First-principles data

[RPBE+D3] InB3As4 (space group P-43m): formation energy = 0.24 eV/atom
[PET-OMat-S (machine-learned potential)] MgAl2H8 (space group P-3m1) (remark: doubtful: it includes the strain energy of another functional's geometry): formation energy = -0.05 eV/atom; vs measured: formation enthalpy = -23.1 kcal/mol
[WC] Pb3ZrHf2O9 (space group Pmm2): formation energy = -2.67 eV/atom
[SevenNet-0 (machine-learned potential)] In6TeSSe4, ultrathin sheet (remark: doubtful: it includes the strain energy of another functional's geometry): formation energy = -0.45 eV/atom
[r2SCAN] Ge2Sc2Te5 (space group P-3m1) (remark: doubtful: it includes the strain energy of another functional's geometry): formation energy = -0.76 eV/atom
[rSCAN] Ti3AlO6 (space group R3) (remark: doubtful: it includes the strain energy of another functional's geometry): formation energy = -3.19 eV/atom
[PBE+D3(BJ)] GaAlB2N4 (space group Pmm2): formation energy = -0.19 eV/atom
[PBE+D3(BJ)] ordered InP0.5As0.25Sb0.25 (space group R3m) (remark: doubtful: it includes the strain energy of another functional's geometry): formation energy = -0.11 eV/atom
[r2SCAN] Li2CSe3 (space group C2/m) (remark: doubtful: it includes the strain energy of another functional's geometry): formation energy = -0.26 eV/atom
[SevenNet-l3i5+D3(BJ) (machine-learned potential)] CuBiCl4 (space group C2/m): formation energy = -0.81 eV/atom
[r2SCAN] Fe4N (space group Pm-3m) (remark: doubtful: it includes the strain energy of another functional's geometry): formation energy = -0.02 eV/atom; vs measured: formation enthalpy = -2.5 kcal/mol (298 K)
[PBE] ScBiO3 (space group R3c): formation energy = -2.37 eV/atom
[PBEsol] Hg3Sb2 (space group Pn-3m): formation energy = 0.21 eV/atom
[PBE+D3] LuS (space group P6_3/mmc): formation energy = -1.94 eV/atom; vs measured: LuS (Fm-3m): formation enthalpy = -416.6 kJ/mol (powder, 298 K, Knudsen effusion mass spectrometry with Gibbs-Duhem integration)
[SevenNet-l3i5 (machine-learned potential)] Mg5Zn2O7 (space group Immm): formation energy = -2.30 eV/atom
[WC] CuInO2 (space group R3m) (remark: doubtful: it includes the strain energy of another functional's geometry): formation energy = -0.90 eV/atom
[LDA] NbIrCo2 (space group P4/mmm): formation energy = -0.40 eV/atom
[PBE] Zn2Ta2O7 (space group C2/m): formation energy = -2.25 eV/atom
[PBEsol] MnFe2Co (space group P3m1): formation energy = -0.01 eV/atom
[PBEsol] ordered In0.5Ga0.5Sb (space group P3m1): formation energy = -0.07 eV/atom
[LDA] Sn4S5Se3 (space group Cm), Cm order with 33% unlike pairs: formation energy = -0.42 eV/atom
[PBEsol] GeSc2Se2Te2 (space group C2), ordered C2 structure: formation energy = -0.98 eV/atom
[PET-OMat-S (machine-learned potential)] CSi7 (space group P3m1): formation energy = 0.22 eV/atom
[MACE-MPA-0 (machine-learned potential)] YAlO3 (space group R32): formation energy = -3.24 eV/atom; vs measured: YAlO3 (perovskite, Pnma): formation enthalpy = -1813.4 kJ/mol (298 K)
[LDA] RbLaZr2O6 (space group Amm2) (remark: doubtful: it includes the strain energy of another functional's geometry): formation energy = -3.50 eV/atom
[LDA+SOC] Sn2CGe (space group P3m1) (remark: doubtful: it includes the strain energy of another functional's geometry): formation energy = 0.70 eV/atom
[PBEsol] InCuO (space group Cmme) (remark: doubtful): formation energy = -0.43 eV/atom
[LDA] 2H-SiC (space group P63mc), started as wurtzite: formation energy = -0.27 eV/atom; vs measured: SiC (cubic, beta, F-43m): formation enthalpy = -65.3 kJ/mol (298.15 K)
[MACE-MPA-0 (machine-learned potential)] Pt3CoGeSi3 (space group Pm): formation energy = -0.60 eV/atom
[PBE] MnP-type MoAs (space group Pnma): formation energy = -0.23 eV/atom
[PET-OMAD-S (machine-learned potential)] Ag2In2Si (space group Cm): formation energy = 0.16 eV/atom
[PBE] PrNi4C4 (space group P42/n): formation energy = 0.14 eV/atom